Computed values

According to PBE, the (100) surface of CSi2 (No. 44) (slab thickness = 9.7 Å) has an electron affinity (EA) of 4.8 eV. According to HSE06, the (110) surface of NaCl-type sodium bromide (slab thickness = 10.5 Å) has an electron affinity (EA) of 2.0 eV. Experimentally, NaBr (Fm-3m) has an electron affinity of 0.4 eV (experimental parameter quoted from the review by Poole et al.).